## CuCd$_5$ [Pmmm]
SCAN+rVV10 results
remark: doubtful: it includes the strain energy of another functional's geometry
energy relative to the P4/mmm phase: -11.21 meV atom⁻¹

## CoIr$_6$Si$_7$ [P4/mmm]
DFT (PBEsol) results
mean atomic volume: 13 Å³/atom

## TaNbVO$_6$ [P4$_2$nm], FM state
AM05 results
total magnetic moment per atom: 0.3 μB/atom

## Fe$_3$Ta$_2$La [P4/mmm], alternating spin-up and spin-down (100) planes
BEEF-vdW results
DOS within ~0.4 eV of E$_F$: 0.854 states/eV per atom
highest spin magnetic moment among all atomic sites: 0.168 μ_B

## Ga$_4$V$_5$ [I4/mmm], biaxial ε$_∥$ = +1.5%, (001) plane
MACE-MPA-0 (machine-learned potential) results
elastic strain energy: 2.122 meV atom⁻¹
mean in-plane stress (negative in compression): 1.581 GPa

## Mn$_3$VTa$_2$ [P6$_3$/mmc]
DFT (PBEsol) results
total magnetic moment per atom: 0.2 μB/atom

## MnLaSiN [P4/nmm]
DFT (r2SCAN) results
remark: doubtful
elastic stiffness constant C$_{44}$: 81.18 GPa
orbital magnetic moment μ$_L$ of the most magnetic species: 0.015 μ_B
Poisson's ratio ν$_H$ in the Hill approximation: 0.257
aggregate compressional wave velocity V$_P$: 5.712 km/s
aggregate shear-wave velocity V$_S$: 3.269 km/s
θ$_D$ from elastic constants: 429.6 K

## NiPtZr$_2$Si$_2$ [R3m]
PET-OMat-S (machine-learned potential) results
mean atomic volume: 18 Å³/atom

## Mo$_3$Ta$_4$ [P6/mmm]
vdW-DF-cx results
calculated band gap: 0.0 eV

## Ir6SnGe [P4/nbm]
SevenNet-l3i5 (machine-learned potential) results
mean atomic volume: 15 Å³/atom

## Al$_2$Ga$_3$ScN$_6$ [C222]
DFT (PBEsol) results
Hill-averaged shear modulus G$_H$: 84.16 GPa
Hill-averaged Young's modulus: 218.9 GPa
Poisson's ratio ν$_H$ in the Hill approximation: 0.300
aggregate compressional wave velocity V$_P$: 7.913 km/s
aggregate shear-wave velocity V$_S$: 4.227 km/s

## Rh$_2$GeAs [Pmc2$_1$]
HSE12 results
mean atomic volume: 15 Å³/atom

## Pt$_3$Sc$_2$Mg$_2$ [R$\bar{3}$m], biaxial ε$_∥$ = -1.5%, (0001) plane
DFT (PBEsol) results
mean atomic volume: 18 Å³/atom

## ZrHf$_4$Se$_{10}$, nanosheet, biaxially strained in plane by +0.75%
DFT (PBEsol) results
remark: doubtful: the result may have an error that comes from the set-up or the analysis
average electron effective mass: 0.32 m_0

## Gd2CuO4 [I4/mmm]
DFT (PBEsol) results
mean atomic volume: 13 Å³/atom
observed: volume 12.75 Å³/atom (diffraction)

## AlPtSr [P2$_1$3]
PET-OMat-S (machine-learned potential) results
remark: without LO-TO splitting
top zone-centre optical mode: 318 cm⁻¹

## Sr$_2$SnO$_4$ (strontium orthostannate) [P4$_2$/ncm], uniaxially strained by -1% along [001]
PBEsol0 results
E$_{onset}$ (α = 10 μm⁻¹): 6.140 eV
reflectivity at 589 nm: 8.392 %
index of refraction n for 589 nm light: 1.816
imaginary part of the refractive index at 589 nm: 0.000
index of refraction n for 193 nm light: 2.167
imaginary part of the refractive index at 193 nm: 0.205

## MnBa$_2$B$_2$O$_6$ [C2/m], alternating spin-up and spin-down (001) planes
MS1 results
highest spin magnetic moment among all atomic sites: 4.575 μ_B
total energy relative to the ferromagnetically initialized calculation: -10.62 meV per Mn atom

## Ta4CrFe3 [P4/mmm]
DFT (r2SCAN) results
calculated band gap: 0.0 eV

## Sc4RuPd2Zn [R-3m]
DFT (r2SCAN) results
mean atomic volume: 18 Å³/atom

## intermetallic Rh2ZnCoBi8 [I4/mmm]
DFT (PBEsol) results
calculated band gap: 0.0 eV

## Co$_8$W$_3$Ti [P$\bar{4}$m2]
hybrid DFT (HSE06) results
total magnetic moment per atom: 1.6 μB/atom

## PbPt$_8$ [I4/mmm]
DFT (PBEsol) results
DOS within ~0.2 eV of E$_F$: 1.090 states/eV per atom

## Zr$_3$Ca$_4$O$_{10}$ [I4/mmm], at 4 gigapascals
hybrid DFT (HSE06) results
calculated smallest direct gap: 5.177 eV